ordered InSe0.5S0.5, 2D form, two layers, turned 180°, S over Se by r²SCAN+D3(BJ) (remark: doubtful) -> electron affinity 4.3 eV
rhombohedral cesium dichlorobromide (R-3m) by DD-RSH-CAM -> theoretical band gap 5.5 eV
trigonal TiNbCoNiCu2 (P-3m1), 2 + 2 superlattice by MACE-MPA-0 (machine-learned potential) -> volume 13 Å³ per atom
tetragonal LaYAl2O6 (P4/mmm), 2 + 2 superlattice by DFT-r2SCAN -> onset of strong absorption (10 per μm) 5.208 eV, reflectance at 589 nm 12.73 %, refractive index at 589 nm 2.110, extinction coefficient at 589 nm 0.000, refractive index at 193 nm 2.429, extinction coefficient at 193 nm 0.975
TiRhNi4 (F-43m) by HISS -> theoretical band gap 0.0 eV
rhombohedral Ti3Ag3Pt2 (R-3m), 2 + 2 superlattice by DFT-PBEsol (remark: doubtful) -> density of states within about 0.4 eV of the Fermi level 0.994 states/eV per atom
rhombohedral BaCa2Zn2In2 (R-3m) by PET-MAD-S 1.6 (machine-learned potential) -> elastic constant C44 17.84 GPa, Poisson's ratio (Hill average) 0.235, longitudinal speed of sound in a polycrystal 3.601 km/s, transverse speed of sound in a polycrystal 2.119 km/s, elastic Debye temperature 225.2 K
hexagonal YSiGe (P6/mmm), 4 + 4 superlattice by PET-OMAD-S (machine-learned potential) -> energy of formation -0.6 eV per atom
tetragonal CaCo2SiGe (I4mm) by DFT-PBEsol -> density of states within about 0.4 eV of the Fermi level 0.527 states/eV per atom
rhombohedral Ru2Pt3 (R-3m) by DFT-PBEsol -> energy of formation 0.0 eV per atom
monoclinic ZrSnPt2S2Se6 (Pm), 1 + 1 superlattice by r²SCAN+D3(BJ) -> hole mass (harmonic mean over directions) 0.590 m_e
orthorhombic Ti2CoRhCu2 (Amm2), 1 + 1 superlattice by DFT-r2SCAN -> energy of formation -0.3 eV per atom
orthorhombic Ti6InSn (Pmm2), 1 + 1 superlattice by MACE-MPA-0 (machine-learned potential) -> energy of formation -0.2 eV per atom
α-TiAu by DFT (LDA) -> density of states within about 0.4 eV of the Fermi level 0.617 states/eV per atom
tetragonal Ti2CrWMn2 (P4mm), 1 + 1 superlattice by SCAN+rVV10 -> energy of formation 0.0 eV per atom
tetragonal SrCaGe2O6 (P4/mmm), 1 + 1 superlattice by rigid-ion Morse (force field) -> bulk modulus 207 GPa
Ag2SnAsSe4 (P1) by PET-OMAD-S (machine-learned potential) -> volume 22 Å³ per atom
orthorhombic MgFePdPt (Pmmm), 2 + 2 superlattice by DFT-PBEsol -> density 11.00 g/cm³, mean distance to the nearest neighbour 2.661 Å, lattice constant a 3.568 Å, lattice constant b 5.729 Å, lattice constant c 11.27 Å, mean distance from Pt to its 12 nearest neighbours 2.736 Å
rhombohedral Pt2Cu3Ag3 (R-3m), 1 + 1 superlattice by DFT-r2SCAN -> density of states within about 0.4 eV of the Fermi level 0.344 states/eV per atom
monoclinic Cr2TiTe2Se2 (P21/m), 2 + 2 superlattice by DFT-r2SCAN -> mean distance from Te to its 4 nearest neighbours 2.765 Å, mean distance from Se to its 4 nearest neighbours 2.625 Å
hexagonal YNi (P63/mmc) by DFT-r2SCAN -> energy of formation -0.3 eV per atom
1T-tantalum diselenide by BEEF-vdW -> volume 24 Å³ per atom [measured: TaSe2 (P63/mmc): volume 21.67 Å³/atom (diffraction)]
ZrTaNbN (P4mm), 1 + 1 superlattice by BEEF-vdW (remark: doubtful: it includes the strain energy of another functional's geometry) -> energy of formation -0.8 eV per atom
MgIrRuCoC (Pmmm), 1 + 1 superlattice by DFT-r2SCAN -> volume 12 Å³ per atom